DFT results

orthorhombic perovskite AlScO3 was studied in revPBE+D3, where its c33 equals 383 GPa, its c44 equals 121 GPa and its c66 equals 158 GPa.
Within rev-vdW-DF2, cubic Hf3N4 (space group I-43d) is found to have a c33 of 450 GPa, a c44 of 135 GPa and a c66 of 135 GPa.
Within vdW-DF3-opt2, Au (space group Fm-3m) is found to have a c33 of 171 GPa, a c44 of 30.4 GPa and a c66 of 30.4 GPa. In the lab, it shows a C44 of 42.4 GPa (fcc, single crystal, 300 K).
cubic perovskite NiKF3 was studied in MS2, where its c33 equals 170 GPa, its c44 equals 38.5 GPa and its c66 equals 38.5 GPa.
NaCl was studied in r2SCAN meta-GGA, where its c33 equals 62.7 GPa, its c44 equals 14.5 GPa and its c66 equals 14.5 GPa. When it is measured, the C44 is 12.8 GPa (cubic, single crystal, 298 K, adiabatic) and the C66 is 12.8 GPa (single crystal).
Within rVV10, AlB2-type VB2 is found to have a c33 of 473 GPa, a c44 of 223 GPa and a c66 of 278 GPa.
TiBaSi3O9 (space group P-6c2, #188) was studied in r2SCAN+rVV10, where its c33 equals 226 GPa, its c44 equals 58.8 GPa and its c66 equals 63.8 GPa.
aragonite-type SrCO3 was studied in MS2, where its c33 equals 110 GPa, its c44 equals 37.9 GPa and its c66 equals 27.1 GPa.
Within GGA-PBE, O3-CoLiO2 is found to have a c33 of 217 GPa, a c44 of 51.8 GPa and a c66 of 122 GPa.
PdH (space group Fm-3m, #225) was studied in r2SCAN0, where its c33 equals 222 GPa, its c44 equals 70.1 GPa and its c66 equals 70.1 GPa.
Within BEEF-vdW, MgCa2Si2O7 (space group P-42_1m, #113) is found to have a c33 of 146 GPa, a c44 of 20.7 GPa and a c66 of 60.7 GPa. Experiment gives MgCa2Si2O7 (P-421m) a C33 of 151 GPa (295 K, piezoelectric resonance), a C44 of 30 GPa (295 K, piezoelectric resonance) and a C66 of 54 GPa (295 K, piezoelectric resonance).
AlNb4C3 (space group P6_3/mmc, #194) was studied in optB86b-vdW, where its c33 equals 351 GPa, its c44 equals 164 GPa and its c66 equals 152 GPa.
Within GGA-PBE, η-TiNi3 (space group P63/mmc) is found to have a c33 of 361 GPa, a c44 of 84.6 GPa and a c66 of 102 GPa.
NaClO3 (space group P213) was studied in HSE06+D3, where its c33 equals 61.1 GPa, its c44 equals 13.8 GPa and its c66 equals 13.8 GPa. In the lab, NaClO3 (P213) shows a C44 of 11.7 GPa (at 298 K, by ultrasonic pulse superposition, on a single crystal).
Mg10Si3O14(OH)4 (space group Pnn2) was studied in MS2, where its c33 equals 289 GPa, its c44 equals 90.9 GPa and its c66 equals 90.6 GPa.
rock-salt CsH (space group Fm-3m, #225) was studied in vdW-DF2, where its c33 equals 25.1 GPa, its c44 equals 5.3 GPa and its c66 equals 5.3 GPa.
Within GGA-PBE, CeB6 (space group Pm-3m, #221) is found to have a c33 of 480 GPa, a c44 of 72.9 GPa and a c66 of 72.9 GPa. When it is measured, the C44 is 81 GPa (single crystal, 200 K, ultrasonic).
Within rev-vdW-DF2, ZrSiS (space group P4/nmm) is found to have a c33 of 223 GPa, a c44 of 87.9 GPa and a c66 of 130 GPa.
orthorhombic W3Al2O12 was studied in revPBE, where its c33 equals 136 GPa, its c44 equals 47.2 GPa and its c66 equals 36.8 GPa.
Within optB88-vdW, cubic perovskite MnKF3 is found to have a c33 of 120 GPa, a c44 of 24.6 GPa and a c66 of 24.6 GPa. Experiment gives it a C44 of 25.6 GPa (perovskite, single crystal, 298 K, Brillouin light scattering).
Within rVV10, Ni2LuB2C (space group I4/mmm, #139) is found to have a c33 of 301 GPa, a c44 of 53.9 GPa and a c66 of 135 GPa. In the lab, it shows a C33 of 306.8 GPa (77 K, ultrasonic phase method), a C44 of 59.7 GPa (77 K, ultrasonic phase method) and a C66 of 157.1 GPa (77 K, ultrasonic phase method).
ReB4 (space group P6_3/mmc, #194) was studied in optB88-vdW, where its c33 equals 978 GPa, its c44 equals 156 GPa and its c66 equals 218 GPa.
TmZn (space group Pm-3m) was studied in vdW-DF2, where its c33 equals 82.2 GPa, its c44 equals 35.2 GPa and its c66 equals 35.2 GPa. In experiments on TmZn (Pm-3m), the C44 is 52.2 GPa (300 K).
NaCl-type CaSe was studied in r2SCAN meta-GGA, where its c33 equals 116 GPa, its c44 equals 29.8 GPa and its c66 equals 29.8 GPa.